Calculated properties

r²SCAN run on ordered GaP0.5Sb0.5 (#160), -2.4% [0001] uniaxial strain finished: lattice constant a = 4.117 Å, c lattice constant = 19.67 Å, density ρ = 5.040 g/cm^3, mean nearest-neighbor separation = 2.422 Å, d_min(Sb–first shell) = 2.561 Å, maximum first-shell bond length around antimony = 2.610 Å
r²SCAN run on TiAlRu2 (#12) finished: lattice constant a = 6.014 Å, lattice parameter b = 6.017 Å, c lattice constant = 3.052 Å, density ρ = 8.331 g/cm^3, mean nearest-neighbor separation = 2.617 Å, average distance from Al to its 8 nearest neighbors = 2.617 Å
r²SCAN run on MgY2In (Immm) finished: lattice constant a = 5.317 Å, lattice parameter b = 5.318 Å, c lattice constant = 7.521 Å, density ρ = 4.950 g/cm^3, mean nearest-neighbor separation = 3.256 Å, average distance from In to its 8 nearest neighbors = 3.256 Å
HSE run on ordered Ge0.125Si0.875 (#8), (001) biaxial strain, ε = -0.8% finished: lattice constant a = 12.72 Å, lattice parameter b = 3.836 Å, c lattice constant = 6.720 Å, density ρ = 2.768 g/cm^3, mean nearest-neighbor separation = 2.348 Å, d_min(Si–first shell) = 2.340 Å
r²SCAN run on ScTe (P63/mmc), at 4.5 GPa finished: lattice constant a = 4.042 Å, c lattice constant = 13.54 Å, density ρ = 5.979 g/cm^3, mean nearest-neighbor separation = 2.862 Å, d_min(Sc–first shell) = 2.840 Å, maximum first-shell bond length around scandium = 2.928 Å; vs experiment: ScTe (P63/mmc) at ambient pressure: a = 4.097, c = 13.602 Å (293 K, diffraction); ScTe (hexagonal, P63/mmc) at ambient pressure: density 5.65 g/cm³ (298 K)
r²SCAN run on ferroelectric orthorhombic ZrO2, (010) biaxial strain, ε = +0.5% finished: lattice constant a = 5.313 Å, lattice parameter b = 5.055 Å, c lattice constant = 5.123 Å, density ρ = 5.948 g/cm^3, mean nearest-neighbor separation = 2.067 Å, d_min(O–first shell) = 2.036 Å; vs experiment: ZrO2 (Pca21): a = 5.26, b = 5.068, c = 5.077 Å (diffraction, on the paper's own axes); unstrained ZrO2 (phase not stated): density 5.9 g/cm³ (ceramic, given as specific gravity)
HSE run on Ca2MgSe3 (#71) finished: lattice constant a = 4.075 Å, lattice parameter b = 5.843 Å, c lattice constant = 12.24 Å, density ρ = 3.888 g/cm^3, mean nearest-neighbor separation = 2.837 Å
r²SCAN run on Ba2NiLi (R3m) finished: lattice constant a = 4.536 Å, c lattice constant = 25.15 Å, density ρ = 3.782 g/cm^3, mean nearest-neighbor separation = 2.989 Å
GGA-PBEsol run on Bi2O2Se (I4/mmm), at 2.5 GPa finished: lattice constant a = 3.847 Å, c lattice constant = 11.99 Å, density ρ = 9.900 g/cm^3, mean nearest-neighbor separation = 2.487 Å, d_min(O–first shell) = 2.303 Å, maximum first-shell bond length around oxygen = 2.303 Å; vs experiment: Bi2O2Se (tetragonal layered, I4/mmm) at ambient pressure: a = 3.88, c = 12.16 Å
rVV10 run on ordered Zr0.5Ti0.5Se2 (#10) finished: lattice constant a = 6.100 Å, lattice parameter b = 3.707 Å, c lattice constant = 6.425 Å, density ρ = 5.199 g/cm^3, mean nearest-neighbor separation = 2.627 Å, β angle of the conventional unit cell = 90.08 degrees
r2SCAN+rVV10 run on ScGe2BiSe5 (#156) finished: lattice constant a = 3.889 Å, c lattice constant = 17.41 Å, density ρ = 5.785 g/cm^3, mean nearest-neighbor separation = 2.675 Å
r²SCAN run on Ge2BiSbSe5 (Cm), +0.5% uniaxial strain along [100] finished: lattice constant a = 12.92 Å, lattice parameter b = 5.750 Å, c lattice constant = 9.114 Å, density ρ = 5.809 g/cm^3, mean nearest-neighbor separation = 2.611 Å, d_min(Se–first shell) = 2.490 Å